DFT results

When Zn4Au5Ge [P4/mmm] is calculated with r2SCAN, the lattice parameter along the a axis is 3.183 Å, the unit cell dimension c is 15.95 Å, the crystal density is 13.56 g/cm³ and the mean nearest-neighbour (NN) spacing is 2.741 Å.
When Ni5Gd [P6/mmm] is calculated with PBEsol, the lattice parameter along the a axis is 4.825 Å, the unit cell dimension c is 3.901 Å, the crystal density is 9.518 g/cm³ and the mean nearest-neighbour (NN) spacing is 2.461 Å. In experiments on Ni5Gd (P6/mmm), a = 4.914, c = 3.968 Å (powder X-ray diffraction) and the density is 9.07 g/cm³ (CaCu5 type, X-ray density from lattice constants).
We ran rVV10 on PdTe2Br6 [P-1] and found that its lattice parameter along the a axis is 5.131 Å, its lattice parameter b is 6.766 Å, its unit cell dimension c is 9.172 Å, its crystal density is 4.673 g/cm³, its mean nearest-neighbour (NN) spacing is 2.546 Å and its shortest bond length from Te to its first coordination sphere is 2.551 Å.
We ran r2SCAN on Sn2CdHgS4 [P2/m] and found that its lattice parameter along the a axis is 6.338 Å, its lattice parameter b is 3.640 Å, its unit cell dimension c is 9.030 Å, its crystal density is 5.410 g/cm³, its mean nearest-neighbour (NN) spacing is 2.842 Å and its lattice angle β of the conventional cell is 90.85 deg.
We ran r2SCAN on AuTi4C2As [P-6m2] (+3% axial strain in the [11-20] direction) and found that its lattice parameter along the a axis is 3.135 Å, its unit cell dimension c is 12.68 Å, its crystal density is 7.354 g/cm³, its mean nearest-neighbour (NN) spacing is 2.272 Å, its shortest bond length from C to its first coordination sphere is 2.120 Å and its d_max from C to its first coordination shell is 2.179 Å.
We ran r2SCAN on WSc6O12 [R-3] (under an applied pressure of 3 GPa) and found that its lattice parameter along the a axis is 9.217 Å, its unit cell dimension c is 8.711 Å, its crystal density is 5.018 g/cm³, its mean nearest-neighbour (NN) spacing is 1.992 Å, its shortest bond length from O to its first coordination sphere is 1.921 Å and its d_max from O to its first coordination shell is 2.205 Å. In experiments on WSc6O12 (R-3) at ambient pressure, a = 9.326, c = 8.826 Å (diffraction).
We ran PBEsol on Cr2Zr2CN3 [Imm2] (spin-unpolarized) and found that its lattice parameter along the a axis is 3.003 Å, its lattice parameter b is 11.29 Å, its unit cell dimension c is 4.873 Å, its crystal density is 6.845 g/cm³ and its mean nearest-neighbour (NN) spacing is 2.012 Å.
When Ta3NbRu4 [I4/mmm] is calculated with r2SCAN, the lattice parameter along the a axis is 4.310 Å, the unit cell dimension c is 13.66 Å, the crystal density is 13.61 g/cm³, the mean nearest-neighbour (NN) spacing is 2.713 Å, the shortest bond length from Ta to its first coordination sphere is 2.676 Å and the d_max from Ta to its first coordination shell is 3.411 Å.
We ran r2SCAN on SnGeSi2O8 [P3] and found that its lattice parameter along the a axis is 5.192 Å, its unit cell dimension c is 9.152 Å, its crystal density is 2.919 g/cm³ and its mean nearest-neighbour (NN) spacing is 1.648 Å.
When V5B6 [Cmmm] is calculated with r2SCAN, the lattice parameter along the a axis is 2.967 Å, the lattice parameter b is 21.15 Å, the unit cell dimension c is 3.034 Å, the crystal density is 5.576 g/cm³ and the mean nearest-neighbour (NN) spacing is 1.974 Å. Experimentally, it has a = 2.974 Å (quoted experiment, on the paper's own axes).
When NiLa2Sb [Pnma] (+1% axial strain in the [001] direction) is calculated with r2SCAN, the lattice parameter along the a axis is 8.252 Å, the lattice parameter b is 4.577 Å, the unit cell dimension c is 11.86 Å, the crystal density is 6.797 g/cm³, the mean nearest-neighbour (NN) spacing is 2.725 Å and the shortest bond length from La to its first coordination sphere is 2.711 Å. Experimentally, NiLa2Sb (Pnma) has a = 8.256, b = 4.522, c = 11.955 Å (powder and single-crystal X-ray diffraction, on the paper's own axes).
When Pt4Fe2MoCu [P4/mmm] (biaxially strained by -0.75% in the (001) plane) is calculated with PBEsol, the lattice parameter along the a axis is 2.696 Å, the unit cell dimension c is 15.02 Å, the crystal density is 15.99 g/cm³, the mean nearest-neighbour (NN) spacing is 2.644 Å, the shortest bond length from Mo to its first coordination sphere is 2.696 Å and the d_max from Mo to its first coordination shell is 2.759 Å.
We ran HSE06+D3 on C6H2Cl2O4 [P21/c] (-1% biaxial strain in the (001) plane) and found that its lattice parameter along the a axis is 7.550 Å, its lattice parameter b is 5.391 Å, its unit cell dimension c is 10.45 Å, its crystal density is 1.964 g/cm³, its mean nearest-neighbour (NN) spacing is 1.255 Å and its shortest bond length from C to its first coordination sphere is 1.225 Å. When C6H2Cl2O4 (P21/c) is measured, a = 7.534 Å (single crystal, 100 K, single-crystal X-ray diffraction, on the paper's own axes).
We ran HSE06 on FeSi-type ruthenium monosilicide and found that its lattice parameter along the a axis is 4.684 Å, its crystal density is 8.350 g/cm³, its mean nearest-neighbour (NN) spacing is 2.362 Å, its shortest bond length from Si to its first coordination sphere is 2.362 Å and its d_max from Si to its first coordination shell is 2.911 Å. Measurements on RuSi (P213) find a = 4.73 Å (FeSi type (B20)) and a density of 8.25 g/cm³ (FeSi type).
We ran r2SCAN+D3(BJ) on C4N5Se3 [P-1] (under an applied pressure of 4.5 GPa) and found that its lattice parameter along the a axis is 3.988 Å, its lattice parameter b is 8.269 Å, its unit cell dimension c is 9.696 Å, its crystal density is 3.926 g/cm³, its mean nearest-neighbour (NN) spacing is 1.473 Å and its mean bond length between the Se site and its 2 nearest neighbours is 1.810 Å.
We ran r2SCAN on PbBaNCl [Pmm2] (under an applied pressure of 4.5 GPa) and found that its lattice parameter along the a axis is 3.673 Å, its lattice parameter b is 5.537 Å, its unit cell dimension c is 4.853 Å, its crystal density is 6.628 g/cm³, its mean nearest-neighbour (NN) spacing is 2.559 Å and its shortest bond length from Pb to its first coordination sphere is 2.293 Å.
When SnGe4SiN8 [Pm] is calculated with r2SCAN, the lattice parameter along the a axis is 8.098 Å, the lattice parameter b is 3.108 Å, the unit cell dimension c is 8.148 Å, the crystal density is 5.124 g/cm³, the mean nearest-neighbour (NN) spacing is 1.817 Å and the lattice angle β of the conventional cell is 119.8 deg.
We ran r2SCAN on NbW2ZrC4 [C2/m] and found that its lattice parameter along the a axis is 10.43 Å, its lattice parameter b is 3.149 Å, its unit cell dimension c is 5.528 Å, its crystal density is 11.12 g/cm³, its mean nearest-neighbour (NN) spacing is 2.179 Å and its lattice angle β of the conventional cell is 99.48 deg.
When chalcopyrite copper gallium disulfide is calculated with HSE06, the lattice parameter along the a axis is 5.361 Å, the unit cell dimension c is 10.53 Å, the crystal density is 4.333 g/cm³, the mean nearest-neighbour (NN) spacing is 2.299 Å, the shortest bond length from S to its first coordination sphere is 2.290 Å and the d_max from S to its first coordination shell is 2.325 Å. Experiment gives CuGaS2 (I-42d) a = 5.36 Å (298 K) and a density of 4.45 g/cm³ (single crystal).
When Ga2Cu2YBa [P-3m1] (+2.4% axial strain in the [1-100] direction) is calculated with r2SCAN, the lattice parameter along the a axis is 4.561 Å, the unit cell dimension c is 7.815 Å, the crystal density is 5.919 g/cm³, the mean nearest-neighbour (NN) spacing is 2.798 Å, the shortest bond length from Ba to its first coordination sphere is 3.581 Å and the d_max from Ba to its first coordination shell is 3.907 Å.
We ran HSE06 on CdCaPH [P6_3mc] (biaxially strained by +2% in the (0001) plane) and found that its lattice parameter along the a axis is 4.334 Å, its unit cell dimension c is 9.652 Å, its crystal density is 3.902 g/cm³, its mean nearest-neighbour (NN) spacing is 2.228 Å, its shortest bond length from P to its first coordination sphere is 2.611 Å and its d_max from P to its first coordination shell is 2.611 Å.
When Cu2AgAsSe3S [Cm] is calculated with r2SCAN, the lattice parameter along the a axis is 8.107 Å, the lattice parameter b is 8.110 Å, the unit cell dimension c is 6.653 Å, the crystal density is 5.492 g/cm³, the mean nearest-neighbour (NN) spacing is 2.348 Å and the lattice angle β of the conventional cell is 126.8 deg.
When Hf2LiCl6 [P-31m] (under an applied pressure of 2 GPa) is calculated with r2SCAN, the lattice parameter along the a axis is 5.937 Å, the unit cell dimension c is 6.072 Å, the crystal density is 5.167 g/cm³, the mean nearest-neighbour (NN) spacing is 2.464 Å, the shortest bond length from Li to its first coordination sphere is 2.447 Å and the d_max from Li to its first coordination shell is 2.447 Å.
When Ir4Nb3HfCa2 [C222] is calculated with r2SCAN, the lattice parameter along the a axis is 6.314 Å, the lattice parameter b is 10.49 Å, the unit cell dimension c is 6.316 Å, the crystal density is 10.37 g/cm³, the mean nearest-neighbour (NN) spacing is 2.733 Å and the shortest bond length from Hf to its first coordination sphere is 2.647 Å.
We ran PBEsol on hydrophilite (calcium chloride) and found that its lattice parameter along the a axis is 6.188 Å, its lattice parameter b is 6.417 Å, its unit cell dimension c is 4.127 Å, its crystal density is 2.249 g/cm³ and its mean nearest-neighbour (NN) spacing is 2.720 Å. Experimentally, it has a = 6.24, c = 4.2 Å (on the paper's own axes) and a density of 2.16 g/cm³ (298 K).
We ran r2SCAN on Ga3Cd [Cmmm] (-2% axial strain in the [010] direction) and found that its lattice parameter along the a axis is 6.432 Å, its lattice parameter b is 8.142 Å, its unit cell dimension c is 2.903 Å, its crystal density is 7.026 g/cm³, its mean nearest-neighbour (NN) spacing is 2.903 Å and its shortest bond length from Ga to its first coordination sphere is 2.903 Å.
We ran HSE06 on HgZnMg2Se4 [Cm] and found that its lattice parameter along the a axis is 13.97 Å, its lattice parameter b is 4.206 Å, its unit cell dimension c is 7.256 Å, its crystal density is 4.990 g/cm³, its mean nearest-neighbour (NN) spacing is 2.534 Å and its lattice angle β of the conventional cell is 100.1 deg.
When β-iron disilicide (under an applied pressure of 4 GPa) is calculated with HSE06, the lattice parameter along the a axis is 9.707 Å, the lattice parameter b is 7.611 Å, the unit cell dimension c is 7.680 Å, the crystal density is 5.245 g/cm³, the mean nearest-neighbour (NN) spacing is 2.283 Å and the shortest bond length from Fe to its first coordination sphere is 2.280 Å. Experimentally, FeSi2 (Cmce) has a = 9.863, b = 7.791, c = 7.833 Å (diffraction, on the paper's own axes). Experimentally, FeSi2 (β, Cmce) at ambient pressure has a density of 4.94 g/cm³ (X-ray).
We ran r2SCAN on Sr3LaRuZnO8 [Amm2] (+0.8% biaxial strain in the (100) plane) and found that its lattice parameter along the a axis is 5.529 Å, its lattice parameter b is 5.592 Å, its unit cell dimension c is 12.69 Å, its crystal density is 5.891 g/cm³, its mean nearest-neighbour (NN) spacing is 2.124 Å and its shortest bond length from O to its first coordination sphere is 1.920 Å.
We ran r2SCAN on Ga4NP3 [P3m1] (at 3 GPa) and found that its lattice parameter along the a axis is 3.658 Å, its unit cell dimension c is 12.05 Å, its crystal density is 4.587 g/cm³, its mean nearest-neighbour (NN) spacing is 2.185 Å, its shortest bond length from Ga to its first coordination sphere is 1.950 Å and its d_max from Ga to its first coordination shell is 2.337 Å.
When AuAg3S2 [R32] is calculated with PBEsol, the lattice parameter along the a axis is 7.498 Å, the unit cell dimension c is 8.396 Å, the crystal density is 7.125 g/cm³ and the mean nearest-neighbour (NN) spacing is 2.331 Å. Experiment gives AuAg3S2 (uytenbogaardtite, R-3c) a density of 8.3 g/cm³.
When In2RbCsBr4 [C2] (C2-ordered, unlike-pair fraction 100%) is calculated with r2SCAN, the lattice parameter along the a axis is 10.35 Å, the lattice parameter b is 9.361 Å, the unit cell dimension c is 8.207 Å, the crystal density is 3.922 g/cm³ and the mean nearest-neighbour (NN) spacing is 3.088 Å.